Calculated properties

1. Ga7N2P2As3 (Cm, No. 8): LDA (remark: doubtful: the gap is so narrow that the bands may be crossed or inverted) calculated lowest direct bandgap 0.128 eV
2. NbV2Sn6 (C222, No. 21): revTPSS total magnetic moment per atom 0.28 μB/atom
3. Ti3Cu2Al (P4/mmm, No. 123): PET-OMat-S (machine-learned potential) Voigt–Reuss–Hill shear modulus 43.23 GPa, Hill Young's modulus E_H 115.5 GPa, C11 140.1 GPa, C12 102.1 GPa, C13 103.5 GPa, C33 155.3 GPa
4. Ti5Ir (Cmmm, No. 65): vdW-DF (remark: doubtful: it includes the strain energy of another functional's geometry) ΔE relative to C2/m 8.47 meV/atom
5. In5GaP5Sb (Pmm2, No. 25): MACE-MPA-0 (machine-learned potential) formation energy from the elements -0.21 eV atom⁻¹
6. ordered Mg0.5Zn0.5S (P-4m2, No. 115), +1.5% biaxial strain in the (001) plane, other dimensions held: DD-r²SCANH calculated energy band gap 4.38 eV
7. Ru3PtNi2 (Cmmm): PBEsol volume 12.7 Å³ per atom
8. CoAg (R-3m, No. 166), spins alternating (11-20) planes: PBEsol volume 13.6 Å³ per atom
9. B19 TiAu (Pmma), -1.5% uniaxial strain along [010]: LDA (VWN) DOS near E_F (about ±0.2 eV) 1.234 states/eV per atom, mean magnitude of the group velocity on the Fermi surface 2.633 10⁵ m/s, spin polarization near the Fermi level 1.18 %, maximum site-projected spin moment 0.309 μ_B [measured: unstrained TiAu (orthorhombic Pmma): ordered moment 0.15 μB (for Ti, neutron diffraction)]
10. Nb2V2Cr6CoNi (P2/m, No. 10): HSEsol DOS near E_F (about ±0.4 eV) 0.844 states/eV per atom
11. CaAuZn2Ge (I4mm, No. 107): HSE06 DOS near E_F (about ±0.2 eV) 0.277 states/eV per atom
12. CoPd5 (C2/m, No. 12): PBEsol+DMFT maximum long-time d-shell magnetic moment in the paramagnetic phase 1.924 μ_B, largest instantaneous d-shell magnetic moment 2.022 μ_B
13. FeCo2Pt5 (Cmmm, No. 65): EAM (force field) volume 13.4 Å³ per atom
14. quaternary Heusler CrFeCoGe (F-43m, No. 216): r²SCAN+rVV10 volume 11.3 Å³ per atom
15. ScNi6Zn (P-6m2): HSE06 DOS near E_F (about ±0.2 eV) 0.319 states/eV per atom, spin polarization near the Fermi level -42.26 %, maximum site-projected spin moment 0.607 μ_B
16. C28H24N2O4Se4 (P-1, No. 2): r²SCAN+rVV10 (remark: doubtful) harmonic mean of the directional hole effective masses 4.641 m₀
17. COTe (R3m, No. 160): PBEsol+D3 electron band mass 0.93 m₀
18. Mg4Ge3Se5Te2 (R3m, No. 160), -3% biaxial strain in the (0001) plane: HSE06 calculated lowest direct bandgap 1.535 eV, E_strained − E_unstrained 16.17 meV/atom, half-trace of the in-plane stress tensor (compression negative) -3.931 GPa
19. NaBaCoH6 (F-43m, No. 216): LC-ωPBE volume 12.0 Å³ per atom
20. PtTi4Al5 (P4/m): PBEsol DOS near E_F (about ±0.2 eV) 0.607 states/eV per atom
21. ScNiGa (P-62m, No. 189): vdW-DF2 (remark: doubtful) DOS near E_F (about ±0.2 eV) 0.751 states/eV per atom
22. LaAg2O4 (I41/a, No. 88), +1.5% biaxial strain in the (001) plane, other dimensions held: HSE06 calculated energy band gap 0.00 eV
23. NiPt3Te4 (Fmmm, No. 69): SCAN DOS near E_F (about ±0.2 eV) 0.151 states/eV per atom
24. GaAl4AsSb4 (R3m): PET-OMAD-S (machine-learned potential) C44 25.87 GPa, Hill-averaged Poisson ratio 0.266, empirical-model Hv 4.369 GPa, longitudinal wave speed c_L in a polycrystal 4.539 km s⁻¹, aggregate shear-wave velocity V_S 2.562 km s⁻¹, Debye temperature from elastic constants 279.9 K
25. Cu3Ni2 (P-3m1, No. 164): PBEsol DOS near E_F (about ±0.2 eV) 1.164 states/eV per atom
26. MnRh5Au2 (I4/mmm, No. 139): HSE06 (remark: not the ground state) calculated energy band gap 0.00 eV
27. OsNi6Cu (P4/mmm): r2SCAN volume 11.0 Å³ per atom
28. LuIrAl (P-62m): SevenNet-l3i5 (machine-learned potential) (remark: doubtful: it relaxed to a cell whose proportions differ from the given one's by over 8%; without LO-TO splitting) highest phonon wavenumber at q = 0 (without LO–TO splitting) 324 1/cm
29. Mo2SnSe6 (Cm, No. 8): r²SCAN+D3(BJ) shortest Mo nearest-neighbour distance 2.488 Å, largest Mo–ligand distance in the first coordination shell 2.590 Å
30. SrYAuS3 (Cmcm, No. 63): MACE-MPA-0+D3(BJ) (machine-learned potential) incompressibility 59 GPa
31. tetragonal monostrontium ruthenate (I4/mcm, No. 140), at 3 GPa: r2SCAN relative volume change -1.543 %
32. Sc3CoAg2 (P4/mmm, No. 123): TM (remark: doubtful: it includes the strain energy of another functional's geometry) formation energy from the elements -0.25 eV atom⁻¹